## Hf4C3N in Cmmm
r2SCAN meta-GGA results
bulk resistivity at room temperature: 12.1 uOhm cm

## V3TaRu2 in P4/mmm
DFT (PBEsol) results
bulk resistivity at room temperature: 56.3 uOhm cm

## LaScAs in P4/nmm
DFT (PBEsol) results
bulk resistivity at room temperature: 58.3 uOhm cm

## Ti3IrRhIn3 in P-6
r2SCAN meta-GGA results
remark: doubtful
bulk resistivity at room temperature: 60.3 uOhm cm

## Sc4TiN4 in I4/m
DFT (PBEsol) results
bulk resistivity at room temperature: 24.9 uOhm cm

## Nb6TiPt in Pm-3
DFT (PBEsol) results
remark: doubtful
bulk resistivity at room temperature: 109.7 uOhm cm

## AuLiCu2 in P4/mmm
r2SCAN meta-GGA results
bulk resistivity at room temperature: 4.2 uOhm cm

## HfNbN2 in P-3m1, 2 + 2 superlattice
r2SCAN meta-GGA results
bulk resistivity at room temperature: 66.3 uOhm cm

## MoRu7 in Fmm2
r2SCAN meta-GGA results
bulk resistivity at room temperature: 12.2 uOhm cm

## ZnSc2Hf in P4/mmm, on the lattice of MgSc2Hf
r2SCAN meta-GGA results
bulk resistivity at room temperature: 81.8 uOhm cm

## WIr2Ga in P4/mmm
r2SCAN meta-GGA results
bulk resistivity at room temperature: 9.6 uOhm cm

## Sr2ScAg3 in P4/mmm
r2SCAN meta-GGA results
bulk resistivity at room temperature: 25.9 uOhm cm

## TaNbWRu in P4mm
r2SCAN meta-GGA results
bulk resistivity at room temperature: 13.2 uOhm cm

## NbZn2Mg in P4/mmm, on the lattice of NbZn2Al
r2SCAN meta-GGA results
bulk resistivity at room temperature: 13.1 uOhm cm

## CaTaIr2Al in I-4m2, on the lattice of CaZrIr2Al
DFT (PBEsol) results
bulk resistivity at room temperature: 43.5 uOhm cm

## LaRu2GeP in I4mm
r2SCAN meta-GGA results
bulk resistivity at room temperature: 28.2 uOhm cm

## Lu4CS3 in I4/mmm
r2SCAN meta-GGA results
bulk resistivity at room temperature: 23.6 uOhm cm

## Heusler ScPd2Sn in Fm-3m, +2% uniaxial strain along [001]
r2SCAN meta-GGA results
bulk resistivity at room temperature: 48.5 uOhm cm
measured: unstrained ScPd2Sn (Fm-3m): resistivity = 86.38 μΩ cm (polycrystal, 300 K, ac van der Pauw four-probe)

## CdAuSn in F-43m, on the lattice of AgAuSn
r2SCAN meta-GGA results
bulk resistivity at room temperature: 7.7 uOhm cm

## Ca2AuAl7 in P4mm
DFT (PBEsol) results
bulk resistivity at room temperature: 14.6 uOhm cm

## W3Rh2Pt in P4/mmm
r2SCAN meta-GGA results
bulk resistivity at room temperature: 12.4 uOhm cm

## TiMo2 in P4/nmm
DFT (PBEsol) results
bulk resistivity at room temperature: 32.2 uOhm cm

## Ta3Mo3Sb2 in R32
r2SCAN meta-GGA results
bulk resistivity at room temperature: 29.4 uOhm cm

## MgCo3Al2 in P4/mmm
DFT (PBEsol) results
bulk resistivity at room temperature: 4.4 uOhm cm

## SrTi2Pt2 in I4/mmm
r2SCAN meta-GGA results
bulk resistivity at room temperature: 23.9 uOhm cm

## TiHfV2N4 in P3m1
DFT (PBEsol) results
bulk resistivity at room temperature: 61.3 uOhm cm

## epsilon-dititanium nitride
DFT (PBEsol) results
bulk resistivity at room temperature: 20.5 uOhm cm

## PtSi2 in Fm-3m
DFT (PBEsol) results
bulk resistivity at room temperature: 21.5 uOhm cm

## Mg6Ga2N in Fm-3m
r2SCAN meta-GGA results
bulk resistivity at room temperature: 17.5 uOhm cm

## HfNiAl5 in P4/mmm
r2SCAN meta-GGA results
bulk resistivity at room temperature: 16.4 uOhm cm

## Co2AlGe2 in P-3m1
r2SCAN meta-GGA results
bulk resistivity at room temperature: 13.9 uOhm cm

## Ti4GaGe in P4/mmm, on the lattice of V4GaGe
r2SCAN meta-GGA results
bulk resistivity at room temperature: 44.5 uOhm cm